Crystal; Space group; Case; Functional; Remark; Result; lab value
FeNiF₄; Cmmm, #65; -; PET-OMat-S (machine-learned potential); without LO-TO splitting; maximum zone-center phonon frequency (no LO-TO splitting) 491 cm⁻¹; -
pseudobrookite-type Ti₃O₅; -; (0 0 1)-oriented surface, 4.9-Å-thick slab; DFT-LDA; -; ionization potential (IP) 5.0 eV; -
AlCl₃; C2/m, #12; 2D sheet, N = 3 layers; r2SCAN+D3(BJ); -; ionization potential (IP) 8.2 eV; -
rock-salt RbH; -; -; PET-OMAD-S (machine-learned potential); -; volume 26 A^3/atom; volume = 27.50 Å³/atom (diffraction)
ordered Si₂.₂₅Ge₀.₇₅N₄; P1, #1; neutral nitrogen vacancy (V_N) (site 7 of 16), 28 atoms per supercell; DFT (PBEsol); -; "calculated widest band gap in the vicinity of the Fermi level 1.666 eV; calculated E_LUMO − E_HOMO 0.233 eV"; -
Cs₂RbSn₃I₉; P-3m1, #164; -; PET-OMAD-S (machine-learned potential); doubtful: the cell and its end members may not have kept one structure; energy of mixing ΔE_mix (reference states: CsSnI₃ and RbSnI₃, both in space group Pm-3m) -0.574 meV/atom; -
AgInSe₂; P4/nmm, #129; (1 0 0)-oriented surface, 5.9-Å-thick slab; PET-OMat-S (machine-learned potential); -; E_surf 0.4 J/m2; -
monoclinic Ga₂S₃; -; -; DFT (PBE); -; "cell length a 11.45 angstrom; length of lattice vector b 6.565 angstrom; lattice parameter c 7.148 angstrom; ρ 3.400 g/cm³; average nearest-neighbor distance 2.287 angstrom; β (conventional cell) 121.1 °"; a = 11.127, b = 6.412, c = 7.038 Å (monoclinic alpha'-Ga2S3, 300 K, powder XRD, on the paper's own axes), density = 3.74 g/cm³ (α, monoclinic)
Hf₂ZrVN₄; Cmmm, #65; -; DFT (PBEsol); -; total magnetic moment per atom 0.1 μB/atom; -
SrCdAlSi₂; P3m1, #156; (11-20)-oriented surface, 4.3-Å-thick slab; DFT (PBE); -; workfunction 4.1 eV; -
TiWAl2Sn2; Cc; -; PBEsol+SOC; -; calculated energy gap 0.0 eV; -
Ir₂RhCo₉; P-62m, #189; -; PET-OMat-S (machine-learned potential); -; formation energy 0.0 eV atom⁻¹; -
CrMnAs₂; -; (010) thin film, ca. 12 Å thick, in the ordered crystal's own setting, outermost Cr sites occupied by Fe; DFT (PBEsol); -; "DOS near EF (about ±0.2 eV) 0.710 states/eV per atom; spin polarisation of the electronic states near the Fermi level -15.79 %"; -
ordered CdSe₀.₅Te₀.₅; P3m1, #156; (11-20)-oriented surface, 4.5-Å-thick slab; PET-OMAD-S (machine-learned potential); -; E_surf 0.2 J/m2; -
HfSi5N8; I-4; neutral Si vacancy (site 1 of 2), 28-atom cell, from the pure elements; DFT (PBEsol); doubtful; formation energy E_f 7.9 eV; -
Ti₂SnGeO₈; P-1, #2; -; rigid-ion Morse (force field); -; elastic Debye temperature θD 749.9 K; -
ordered Cd₀.₅Hg₀.₅Te; P4/mmm, #123; -; DFT-LDA; -; "DOS near EF (about ±0.4 eV) 0.430 states/eV per atom; energy of mixing ΔE_mix (reference states: CdTe and HgTe, both in space group Fm-3m) 0.920 meV/atom"; -
beta-Sn; I4₁/amd, #141; -; r2SCAN+SOC; -; "DOS near EF (about ±0.2 eV) 0.410 states/eV per atom; avg. Fermi velocity vF 13.73 10⁵ m/s"; -
WSeTe; P-3m1, #164; 2D sheet, N = 2 layers; PBE+D3(BJ); -; effective mass of electrons 0.52 m0; -
rock-salt PbSe; Fm-3m, #225; (0 0 1)-oriented surface, 12.2-Å-thick slab; HSE06@PBE; -; electron affinity 3.4 eV; PbSe (Fm-3m): electron affinity = 4.2 eV
delta′-Ti2N; I41/amd; (001) surface, 4.4 Å film; DFT (PBE); -; DOS near EF (about ±0.2 eV) 0.599 states/eV per atom; -
D023 ZrAl₃; I4/mmm, #139; (1 0 0)-oriented surface, 10.0-Å-thick slab; r2SCAN meta-GGA; doubtful: it includes the strain energy of another functional's geometry; E_surf 1.8 J/m2; -
CaZn₃F₈; Pm-3m, #221; -; r2SCAN meta-GGA; -; effective mass of electrons 0.45 m0; -
ZrTe2; P-3m1; neutral Te interstitial, 27-atom cell; r2SCAN meta-GGA; -; DOS near EF (about ±0.4 eV) 0.421 states/eV per atom; -